First-principles data

| Formula | Symmetry | System | Functional | Remark | Computed electronic band gap [eV] | experimental value |
|---|---|---|---|---|---|---|
| TiTaZnC | R3m | - | HISS+SOC | - | 0.00 | - |
| Mg2PtAg3O6 | - | (010) film, about 14 Å thick ({11-20} on the underlying hexagonal axes), with Ba for the outermost Mg | HISS | - | 0.00 | - |
| Fe3CoPt4Ni6 | Pm, #6 | - | HSE06 | - | 0.00 | - |
| Rb2MnHgCl6 | Fm-3m, #225 | - | HISS | not the ground state | 2.15 | - |
| Rb2PdH2 | I4/mmm | - | PBEsol | - | 1.05 | - |
| UAu2Al2 | Cmme | - | TM | not the ground state | 0.00 | - |
| BaIrRh2In4 | R-3m, #166 | - | TM | - | 0.00 | - |
| B-Nb2O5 | C2/c | - | LAK | - | 3.15 | Nb2O5 (amorphous): band gap = 3.4 eV |
| V4C2PS | P-6m2 | (11-20) surface, 7.6 Å film | HSE06 | - | 0.00 | - |
| CsHO | Cmc21, #36 | - | PBEsol | - | 3.93 | - |
| YPd2Si2 | I4/mmm | (100) surface, 10.2 Å film | MS-PBEl | - | 0.00 | bulk YPd2Si2 (I4/mmm): band gap = 0 eV (a metal, no gap) |
| IrCoGe4 | P4/mmm, #123 | - | HSE06 | - | 0.00 | - |